DFT results

compound	symmetry	case	method	remark	workfunction [eV]	experimental value
FeCoPt₂(110) slab	Pmmm	6.6-Å-thick slab	DFT (PBE)	-	5.13	-
titanium(II) selenide	-	(001)-cut slab, thickness ≈ 9 Å	DFT (r2SCAN)	-	3.95	-
bcc molybdenum(110) slab	-	17.6-Å-thick slab	revPBE	-	4.43	work function = 4.95 eV ((110) face)
beta-elemental thallium(111) slab	-	12.6-Å-thick slab	RPBE	-	3.40	Tl (β, Im-3m): work function = 3.78 eV (polycrystal, 533 K, photoemission)
W₂MoS₅Se	-	P_S (site 4 of 5) in a sheet, 1/15 substitution	WC	doubtful	5.87	-
hcp Ag	P63/mmc	(0001) surface, 4.7 Å film	DFT (r2SCAN)	-	4.52	Ag (Fm-3m): work function = 4.35 eV (UPS)
HfWNi₄	-	(100)-cut slab, approximately 8 Å in thickness, {001}-oriented in the parent tetragonal frame, platinum in place of the outermost nickel	DFT-LDA	-	5.00	-
BaAlSi(112̄0) slab	P6̄m2	6.4-Å-thick slab	DFT-LDA	-	3.30	-
Co2ZrSi2	I4/mmm	(100) surface, 5.6 Å film	DFT-LDA	-	4.74	-
indium metal(001) slab	I4/mmm	11.4-Å-thick slab	DFT (PBE)	-	3.81	In (I4/mmm): work function = 4 eV
RuNiAl₂(110) slab	P4/mmm	6.3-Å-thick slab	DFT (PBE)	-	4.92	-
W₂MoSi₆(001) slab	C222	19.8-Å-thick slab	DFT (PBE)	-	4.26	-
ScVAl2	Pmmm	(110) surface, 6.9 Å film	DFT (PBE)	-	4.01	-
GeSb2SeTe3	-	Bi substituting for Te (next to 3 Ge) in a sheet, 1 in 12	DFT-LDA	doubtful	4.28	-
TiNiGe₂(100) slab	Pmn2₁	3.9-Å-thick slab	DFT (PBEsol)	-	4.53	-
TiIrSi₂(010) slab	P2₁/m	8.0-Å-thick slab	DFT (PBEsol)	-	4.85	-
Zr₂CN(112̄0) slab	R3̄m	8.2-Å-thick slab	DFT (r2SCAN)	-	2.92	-
CaLi₂	-	(101̄0)-cut slab, about 11 Å thick, with strontium in place of the outermost calcium	r²SCAN+SOC	-	2.55	-
W₄Mo(010) slab	Fmmm	8.9-Å-thick slab	DFT (PBEsol)	-	4.91	-
tantalum disilicide	-	(0001)-cut slab, about 9 Å thick, with zirconium in place of the outermost tantalum	DFT (PBEsol)	-	3.46	-
SrFe2As2	I4/mmm	(101) surface, 7.5 Å film	DFT-LDA	doubtful	3.70	-
cadmium(II) selenide(001) slab	Fm3̄m	17.2-Å-thick slab	DFT (PBE)	-	5.10	-
iridium(IV) oxide(100) slab	P4₂/mnm	4.5-Å-thick slab	DFT (PBE)	-	5.98	-
TaTiO₄(010) slab	Cmmm	6.8-Å-thick slab	DFT (PBE)	-	3.95	-
YInSSe2	-	Ca substituting for Y in a sheet, 14.3% Ca	WC	doubtful	7.06	-
RuFeBr₆	R3	atomically thin sheet, 1L	DFT-LDA	-	5.97	-
TiVO4	Pc	(010) surface, 13.7 Å film	DFT (PBEsol)	-	5.51	-
HfPt3S3Te4Se	-	sheet	WC	-	4.57	-
KHg₂(110) slab	Imma	11.2-Å-thick slab	revPBE	-	1.16	-
VCoSi(010) slab	Pnma	7.1-Å-thick slab	DFT-LDA	-	4.95	-
NbMoS₂Se₂	-	atomically thin sheet	PBE+SOC	doubtful	5.64	-
quicksilver(112̄0) slab	P6/mmm	14.0-Å-thick slab	DFT (PBEsol)	-	4.26	Hg (solid, R-3m): work function = 4.43 eV (polycrystal, 173 K)